* Sr2SnO4 (strontium orthostannate) (space group Cmce, no. 64): HSE06 calculated minimum direct band gap 4.72 eV; vs measured: optical gap = 4.6 eV (roughly, at an unstated temperature, by optical absorption)